Crystal & Space group & Functional & Average volume per atom [Å³/atom] & experiment \\
\hline
lacunar spinel GaTa₄Se₈ & - & DFT (r2SCAN) & 21.9 & volume 21.37 Å³/atom (293 K, diffraction) \\
Bi₂FeO₆ & P4₂/mnm & DFT (r2SCAN) & 13.0 & - \\
PtTe & R3̄m & r²SCAN+D4 & 23.0 & volume 22.65 Å³/atom (diffraction) \\
ordered Rb₀.₂₅Na₀.₇₅Ag₂ & P3m1 & DFT (r2SCAN) & 22.1 & - \\